| crystal | space group | case | theory | remark | result | measured |
|---|---|---|---|---|---|---|
| Co2Ni3CuAl6 | Pmm2 | - | PET-OMat-S (machine-learned potential) | - | bulk modulus B 155 GPa | - |
| tin germanide SnGe | P3m1 | - | HSE03 | - | computed HOMO-LUMO gap 0.020 eV | - |
| magnesium tin bromide Mg<sub>2</sub>SnBr<sub>6</sub> | C2/m | - | PBE+D3(BJ) | - | ΔH<sub>f</sub> -1.47 eV atom⁻¹ | - |
| hafnium titanium niobium oxide HfTi<sub>2</sub>NbO<sub>8</sub> | C222 | - | SevenNet-0 (machine-learned potential) | - | cell volume per atom 12.9 Å³/atom | - |
| C<sub>3</sub>GeSi<sub>4</sub> | Pmm2 | - | GGA-PBEsol | - | density of states N(E) averaged over approximately E<sub>F</sub> ± 0.4 eV 0.115 states/eV per atom | - |
| GeO<sub>4</sub>Si | P2<sub>1</sub>2<sub>1</sub>2 | - | PET-OMat-S (machine-learned potential) | - | cell volume per atom 8.7 Å³/atom | - |
| Bi4SSeTe4 | #12 | 2D sheet, 1 monolayer | PBE+D3(BJ) | - | EA 4.44 eV | - |
| indium gallium aluminum arsenide InGaAlAs<sub>3</sub> | Imm2 | (010)-oriented surface, film 6.2 angstroms in thickness | HSE06@PBE | - | computed E<sub>g</sub>^dir 1.382 eV | - |
| GeMgO<sub>3</sub> | C2/m | - | LDA | - | conduction-band effective mass 0.31 m0 | - |
| indium gallium telluride InGa<sub>3</sub>Te<sub>4</sub> | P3m1 | Zn<sub>In</sub>, substitution level 1/4 | PBE+D3(BJ) | - | length of lattice vector a 4.127 angstrom; c-axis length 16.57 angstrom; ⟨d⟩ from the doped site to its 4 NNs 2.584 angstrom; change in average atomic volume -1.828 % | - |
| indium gallium selenide InGa<sub>5</sub>Se<sub>6</sub> | Cm | - | r2SCAN+D3(BJ) | - | ΔH<sub>f</sub> -0.67 eV atom⁻¹ | - |
| ThCd3 | P63/mmc | (0001) surface, 9.8 Å film | r2SCAN+SOC | doubtful: it includes the strain energy of another functional's geometry | γ<sub>surf</sub> 0.99 J/m^2 | - |
| magnesium zinc cadmium oxide Mg<sub>8</sub>ZnCdO<sub>10</sub> | C2/m | - | SevenNet-0+D3(BJ) (machine-learned potential) | - | bulk modulus B 150 GPa | - |
| zirconium titanium oxide ZrTi<sub>3</sub>O<sub>8</sub> | C222 | - | rigid-ion Morse (force field) | - | G<sub>H</sub> 58.38 GPa; polycrystalline Young's modulus (Hill) 158.8 GPa; mixing enthalpy with respect to I41/amd TiO<sub>2</sub> and I41/amd ZrO<sub>2</sub> 12.62 meV/atom; VRH Poisson's ratio 0.361; polycrystalline longitudinal sound velocity 8.049 km s⁻¹; polycrystalline transverse sound velocity 3.758 km s⁻¹ | - |
| AgHgITe | Pmma | - | PET-OMAD-S (machine-learned potential) | - | bulk modulus B 19 GPa | - |
| (110)-oriented half-Heusler AuScSn surface | - | film 20.7 angstroms in thickness | HSE | doubtful | work function φ 3.99 eV | - |
| Hf<sub>2</sub>N<sub>6</sub>Nb<sub>2</sub>TiZr | C2 | - | SCAN | - | density of states N(E) averaged over approximately E<sub>F</sub> ± 0.4 eV 0.341 states/eV per atom | - |
| palladium platinum sulfide PdPtS<sub>2</sub> | Pmm2 | (110)-oriented surface, film 9.0 angstroms in thickness | GGA-PBEsol | - | EA 5.30 eV | - |
| MnBiSe2I | C2/m | - | LDA | - | largest local spin magnetic moment μ<sub>spin</sub> 4.619 μ_B | - |
| HfSeTe | P2/m | ultrathin sheet, number of layers: 2 | PBE+D3(BJ) | - | average distance from each atom to its closest neighbor 2.736 angstrom; thickness d from the bottommost to the topmost atom 10.17 angstrom; mean interlayer distance 6.444 angstrom | - |
| niobium carbide NbC | P6<sub>3</sub>/mmc | - | GGA-PBE | - | cell volume per atom 11.3 Å³/atom | NbC (Fm-3m): volume 11.16 Å³/atom (diffraction) |
| Ni-Ag-Al compound NiAgAl<sub>2</sub> | R-3m | (11-20)-oriented surface, film 5.6 angstroms in thickness | r2SCAN+rVV10 | - | work function φ 4.35 eV | - |
| Ge<sub>4</sub>N<sub>8</sub>SiSn | C2/m | neutral V<sub>N</sub> (next to 3 Ge and 1 Si), vs. pure elements, 28 atoms/cell | SevenNet-0 (machine-learned potential) | - | formation energy E<sub>f</sub> 1.58 eV | - |
| As<sub>4</sub>B<sub>2</sub>Ga<sub>3</sub>Sb | R3m | - | GGA-PBE | - | c<sub>44</sub> 39.37 GPa | - |
| Ta-Nb-Co compound TaNb<sub>3</sub>Co<sub>8</sub> | R3m | - | GGA-PBE | doubtful: it includes the strain energy of another functional's geometry | ΔH<sub>f</sub> -0.16 eV atom⁻¹ | - |
| GaAl5P3As3 | P3m1 | - | PBEsol+D3(BJ) | doubtful: it includes the strain energy of another functional's geometry | ΔH<sub>f</sub> -0.42 eV atom⁻¹ | - |
| BiNbCl8 | P2 | - | PBE+D3(BJ) | - | length of lattice vector a 6.204 angstrom; unit-cell parameter b 7.595 angstrom; c-axis length 6.464 angstrom; mass per unit volume 3.378 g/cm3; average distance from each atom to its closest neighbor 2.399 angstrom; mean Bi–neighbor distance (6 nearest neighbors) 2.775 angstrom | - |
| molybdenum rhenium sulfide MoReS<sub>4</sub> | Cc | - | LDA | doubtful: it includes the strain energy of another functional's geometry | ΔH<sub>f</sub> -0.86 eV atom⁻¹ | - |
| 8H-CSi | P6<sub>3</sub>mc | Al<sub>Si</sub> (site 1 of 4), doped with 4.17% aluminum | GGA-PBEsol | - | length of lattice vector a 3.088 angstrom; c-axis length 20.20 angstrom; ⟨d⟩ from the doped site to its 4 NNs 1.987 angstrom; change in average atomic volume 0.697 % | - |
| Cu3SSe2 | Cmcm | - | PBE+D3(BJ) | - | density of states N(E) averaged over approximately E<sub>F</sub> ± 0.4 eV 0.366 states/eV per atom | - |
| sodium titanium tin oxide Na<sub>4</sub>TiSnO<sub>6</sub> | C2 | - | r2SCAN+D3(BJ) | doubtful: it includes the strain energy of another functional's geometry | mixing enthalpy with respect to C2/c Na<sub>2</sub>TiO<sub>3</sub> and C2/c Na<sub>2</sub>SnO<sub>3</sub> 23.07 meV/atom | - |
| scandium indium gallium nitride Sc<sub>2</sub>In<sub>2</sub>GaN<sub>5</sub> | Cm | C<sub>N</sub> (site 4 of 5), substitution level 1/15 | GGA-PBE | - | net spin magnetic moment per cell 0.962 μ_B; largest local spin magnetic moment μ<sub>spin</sub> 0.139 μ_B | - |